First-principles data

GGA-PBEsol run on HfTiO4 [I41/amd], on the lattice of HfSiO4 finished: calculated minimum direct band gap = 4.005 eV
r²SCAN+rVV10 run on clausthalite (PbSe), at 6 GPa finished: calculated minimum direct band gap = 0.234 eV [experiment: PbSe (rocksalt, Fm-3m) at ambient pressure: smallest direct gap = 0.29 eV (300 K)]
HSE06@PBE run on CaMg2Bi2 [P-3m1], at 2 GPa finished: calculated minimum direct band gap = 1.363 eV
HSE06@PBE run on hexagonal LaCl3 finished: calculated minimum direct band gap = 6.744 eV [experiment: band gap = 7.0 eV]
GGA-PBE run on ZnO, +0.75% uniaxial strain along [0001] finished: calculated minimum direct band gap = 0.807 eV [experiment: unstrained ZnO (adamantine, P63mc): band gap = 3.3 eV (300 K)]
HSE run on FeSi-type RuSi [P213] finished: calculated minimum direct band gap = 0.967 eV [experiment: band gap = 0.26 eV (electrical transport)]
GW (G0W0@PBE) run on perovskite KMgF3 [Pm-3m], +0.8% biaxial strain in the (001) plane finished: calculated minimum direct band gap = 11.62 eV
GW (G0W0@PBE) run on Janus SnSSe, +3% biaxial strain in the (0001) plane finished: calculated minimum direct band gap = 0.936 eV
PBE+D3+SOC run on cubic BSb finished: calculated minimum direct band gap = 2.447 eV
GW (G0W0@PBE) run on SrMg2Sb2 [P-3m1] finished: calculated minimum direct band gap = 2.201 eV
LAK run on In2PSb [R3m], on the lattice of In2PAs finished: calculated minimum direct band gap = 0.208 eV
r²SCANh run on K2PtCl6-type Rb2ZrCl6, on the lattice of Rb2TiCl6 finished: calculated minimum direct band gap = 4.722 eV
GW (G0W0@PBE) run on CdTe, +3% uniaxial strain along [001] finished: calculated minimum direct band gap = 1.344 eV [experiment: unstrained CdTe (F-43m): band gap = 1.44 eV (298 K)]
GW (G0W0@PBEsol) run on cubic Na2S, -2% biaxial strain in the (001) plane finished: calculated minimum direct band gap = 4.309 eV
GW (G0W0@PBE) run on cubic BAs, -3% biaxial strain in the (001) plane finished: calculated minimum direct band gap = 3.909 eV [experiment: unstrained BAs (zinc blende, F-43m): smallest direct gap = 4.12 eV (300 K, spectroscopic ellipsometry)]
HSE run on cubic BaF2, at 2.5 GPa finished: calculated minimum direct band gap = 9.159 eV [experiment: BaF2 (fluorite, Fm-3m) at ambient pressure: smallest direct gap = 11.0 eV (single crystal, Γ15-Γ1 interband transition, above exciton peak, reflection spectra)]
GW (G0W0@PBE) run on InP, -0.5% uniaxial strain along [111] finished: calculated minimum direct band gap = 1.292 eV [experiment: unstrained InP (sphalerite, F-43m): band gap = 1.35 eV (at Γ)]
HSE run on GaBP2 [P-4m2] finished: calculated minimum direct band gap = 1.450 eV
HSE06@PBE run on NaPF6 [Fm-3m] finished: calculated minimum direct band gap = 9.814 eV
GW (G0W0@PBE) run on anatase TiO2, at 2.5 GPa finished: calculated minimum direct band gap = 3.978 eV [experiment: TiO2 (anatase, I41/amd) at ambient pressure: smallest direct gap = 3.5 eV]
HSE06@PBE run on wurtzite BP [P63mc] finished: calculated minimum direct band gap = 3.598 eV [experiment: BP (F-43m): smallest direct gap = 4.25 eV (film, photo- and electroreflectance)]
HSE06@PBE run on chalcopyrite LiAlTe2, on the lattice of LiGaTe2 finished: calculated minimum direct band gap = 2.971 eV
GW (G0W0@PBE) run on rock-salt CaS finished: calculated minimum direct band gap = 5.012 eV [experiment: smallest direct gap = 5.34 eV (NaCl type, single crystal, 2 K, direct gap at X point)]
GW (G0W0@PBE) run on AgAlS2 [P3m1], +1.5% uniaxial strain along [0001], other dimensions held finished: calculated minimum direct band gap = 2.733 eV [experiment: unstrained AgAlS2 (chalcopyrite, I-42d): band gap = 3.13 eV]